Computed values

Within PBEsol+SOC, NaCl-type hafnium carbide (remark: doubtful: it includes the strain energy of another functional's geometry) is found to have a formation energy of -1.02 eV per atom. When it is measured, the formation enthalpy is -208 kJ/mol (298 K). Within DFT-PBEsol, wurtzite aluminum nitride (under uniaxial strain of +0.75% in the [11-20] direction) is found to have a v_L (polycrystal) of 10.51 km/s, a polycrystalline shear wave velocity of 6.062 km/s and a θ_D from the mean sound velocity of 914.6 K. In the lab, unstrained AlN (P63mc) shows a longitudinal speed of sound of 10.8 km/s and a Debye temperature of 966 K (single crystal, from elastic constants, average of measured single-crystal elastic constants). In the lab, unstrained AlN (wurtzite, P63mc) shows a transverse speed of sound of 6333 m/s.